[DFT-r2SCAN] barium zirconium titanium oxide (Ba2ZrTiO6) (space group Pmm2): average volume per atom = 14.0 Å³ per atom
[DFT-PBEsol] SnSi4 (space group C2/m): average volume per atom = 22.5 Å³ per atom
[CHGNet 0.3.0 (machine-learned potential)] MnCoW2O8 (space group P2), -0.75% uniaxial strain along [001]: average volume per atom = 11.8 Å³ per atom
[DFT-PBEsol] TiVCN (space group P4/mmm), +3% uniaxial strain along [001]: average volume per atom = 9.3 Å³ per atom
[DFT-PBEsol] ordered Ta0.5Nb0.5N (space group Imm2), +2.4% (001) biaxial strain: average volume per atom = 11.0 Å³ per atom
[DFT-PBEsol] hcp Ca (space group P63/mmc), unrelaxed symmetry: Cmcm: average volume per atom = 40.8 Å³ per atom; vs experiment: Ca (Fm-3m): volume 43.63 Å³/atom (299 K, diffraction)
[DFT (LDA)] 1T-HfS2, -1.5% (0001) biaxial strain: average volume per atom = 20.3 Å³ per atom
[DFT-PBE] Ti6AlSiC4 (space group P-6m2): average volume per atom = 12.4 Å³ per atom
[MACE-MPA-0 (machine-learned potential)] Ag6TeSe5 (space group P3m1), -4.5% (0001) biaxial strain: average volume per atom = 25.8 Å³ per atom
[DFT-PBEsol] zirconium selenide (ZrSe2) (space group P42/nmc), under an applied pressure of 2 GPa: average volume per atom = 22.8 Å³ per atom
[SevenNet-0 (machine-learned potential)] Fe-Co-In-Pb compound Fe2Co4InPb (space group R-3m): average volume per atom = 13.6 Å³ per atom
[PET-OMAD-S+D3(BJ) (machine-learned potential)] InGaPSb (space group P3m1), under an applied pressure of 6 GPa: average volume per atom = 24.0 Å³ per atom